When KPt$_2$S$_3$ (R-3m, No. 166) is calculated with DFT-r2SCAN, the theoretical electronic band gap is 1.4 eV.

We ran r2SCAN+rVV10 on Sc$_6$CoSb$_2$ (P-62m, No. 189) and found that its theoretical electronic band gap is 0.0 eV.

When ErNbN$_2$ (P6$_3$/mmc, No. 194) is calculated with DFT-HSE06 (remark: 4f levels left out), the theoretical electronic band gap is 0.5 eV.

When Ra$_2$Sc$_2$O$_5$ (Pbam, No. 55) is calculated with DD-RSH-CAM with spin-orbit coupling, the theoretical electronic band gap is 5.2 eV.

We ran DFT-r2SCAN on Y$_2$Ni$_2$Hg (Immm, No. 71) and found that its theoretical electronic band gap is 0.0 eV.

When Hf$_3$SiO$_8$ (C2, No. 5) is calculated with DFT-HSE06, the theoretical electronic band gap is 6.3 eV.

When Ca$_2$ZnAsN (P2$_1$/m, No. 11) is calculated with DFT-HSE06, the theoretical electronic band gap is 1.4 eV.

When Li$_2$ZnF$_4$ (Imma, No. 74) is calculated with DFT-HSE06, the theoretical electronic band gap is 7.5 eV.

When BiAlTeO$_6$ (P312, No. 149) is calculated with DFT-HSE06, the theoretical electronic band gap is 4.0 eV.

When Er$_5$Ni$_3$Al$_3$Ge$_4$ (Pmmn, No. 59) is calculated with DFT-r2SCAN (remark: 4f levels left out), the theoretical electronic band gap is 0.0 eV.

When BiScO4 (P2/c) (no spin) is calculated with DFT-HSE06, the theoretical electronic band gap is 2.8 eV.

When Ca$_3$PbSe$_4$ (Pmmm, No. 47) is calculated with HSEsol, the theoretical electronic band gap is 2.3 eV.

We ran r2SCAN+rVV10 on InAgGeS4 (I-4, #82) and found that its theoretical electronic band gap is 1.9 eV.

We ran DD-r2SCANH with spin-orbit coupling on YLF (LiYF$_4$) (I4$_1$/a, No. 88) and found that its theoretical electronic band gap is 13.7 eV. When it is measured, the band gap is 10.0 eV (scheelite).

When Bi$_2$In$_2$Se$_5$ (P3m1, No. 156) is calculated with G0W0 with spin-orbit coupling, the theoretical electronic band gap is 0.4 eV.

When Zn$_2$Ge$_2$SbAs$_3$ (C2, No. 5) is calculated with DFT-HSE06, the theoretical electronic band gap is 0.7 eV.

When Li$_2$MgZrO$_4$ (I-4m2, No. 119) is calculated with DFT-HSE06, the theoretical electronic band gap is 4.7 eV.

When PbSb2O6 (P-31m) is calculated with evGW0, the theoretical electronic band gap is 4.2 eV. As measured, PbSb2O6 (P-31m) has an optical gap of 3.54 eV (taking the edge as indirect, at an unstated temperature, by diffuse reflectance, on a powder).

We ran DFT-HSE06 on Ba$_3$Lu$_4$O$_9$ (R32, No. 155) and found that its theoretical electronic band gap is 4.7 eV. In experiments on Ba3Lu4O9 (R3), the band gap is 5.64 eV (powder, diffuse reflectance).

When LiTaTeO6 (R3) is calculated with G0W0 with spin-orbit coupling, the theoretical electronic band gap is 4.8 eV.

We ran DFT-r2SCAN on Sc$_8$O$_3$N$_2$ (R-3m, No. 166) (spin polarization neglected) and found that its theoretical electronic band gap is 0.0 eV.

We ran DFT-r2SCAN on Cu$_2$PSe$_3$ (Imm2, No. 44) and found that its theoretical electronic band gap is 0.0 eV.

We ran DFT-HSE06 on ammonium bromide (NH$_4$Br) (P-43m, No. 215) and found that its theoretical electronic band gap is 5.4 eV.

We ran r2SCANh on strontium nitride hydride (Sr$_2$NH) (R-3m, No. 166) and found that its theoretical electronic band gap is 2.7 eV.